First-principles data

CsMg3ZnSbAs2 [Pmm2]
functional: DFT-PBEsol
formation enthalpy: -0.49 eV/atom

Fe3Sn2 [R-3m, No. 166], (0001) plane strained biaxially by -3%
functional: mBEEF
total magnetic moment per atom: 1.30 Bohr magnetons per atom
experiment: Fe3Sn2 (R-3m): net moment = 1.26 μB/atom (roughly, at 5 K, by magnetometry, on a single crystal)

Pt3Cu4 [R3m], +3% biaxial strain in the (10-10) plane
functional: EAM (force field)
strain energy per atom: 13.59 meV atom⁻¹
mean in-plane normal stress in the tension-positive convention: 5.209 GPa

cadmium aluminum oxide [Imma, No. 74], with the lattice vectors of CdFe2O4
functional: DFT-PBEsol
speed of sound (shear waves, polycrystal): 3.923 km/s
θD from elastic constants: 579.0 K

MnCo3Pt2Ni2 [P-4m2], at 4 GPa
functional: MS-B86bl
N(E) within ~0.2 eV of EF: 0.525 states/eV per atom
spin polarization P close to the Fermi level: -34.11 %
largest atomic spin magnetic moment: 3.622 μ_B

VSTe [I2_12_12_1, No. 24]
functional: DFT (LDA)
N(E) within ~0.2 eV of EF: 0.662 states/eV per atom
spin polarization P close to the Fermi level: 77.52 %
largest atomic spin magnetic moment: 1.077 μ_B

ordered Ta0.25Nb0.75P2 [P1, No. 1], (001) plane strained biaxially by +1.2%
functional: DFT-r2SCAN
maximum first-shell bond length around niobium: 3.333 angstrom
lattice strain perpendicular to the (001) planes: -0.760 %

Cs2MgClI3 [Immm, No. 71]
functional: DFT-r2SCAN
bulk elastic modulus: 16 GPa

Pb3Cd2Se5 [R-3m, No. 166]
functional: DFT-r2SCAN
directionally averaged hole effective mass (harmonic mean): 0.292 mₑ

Ti2SnS3Se3 [P3m1, No. 156], uniaxial [1-100] strain of -1%
functional: r2SCAN+rVV10
theoretical bandgap: 0.00 eV

bct indium metal
functional: PBEsol+SOC
theoretical bandgap: 0.00 eV
experiment: band gap = 0 eV (a metal, no gap)

GaBN2 [R3m, No. 160]
functional: PET-OMAD-S (machine-learned potential)
average volume per atom: 8.6 Å³ per atom

MnCoPt6 [P4mm, No. 99]
functional: DFT-HSE06
total magnetic moment per atom: 0.00 Bohr magnetons per atom

NaMnO2 [P-1], on the lattice of AgMnO2
functional: PBE0
theoretical bandgap: 2.09 eV

digallium pentatelluride [Cmc2_1, No. 36]
functional: rev-vdW-DF2
theoretical lowest direct bandgap: 0.764 eV
experiment: Ga2Te5 (I4/m): smallest direct gap = 1.36 eV (film, optical absorption corrected for scattering)

Zr5Se6Te4 [P-3m1], +0.5% biaxial strain in the (0001) plane
functional: r2SCAN+rVV10
theoretical bandgap: 0.00 eV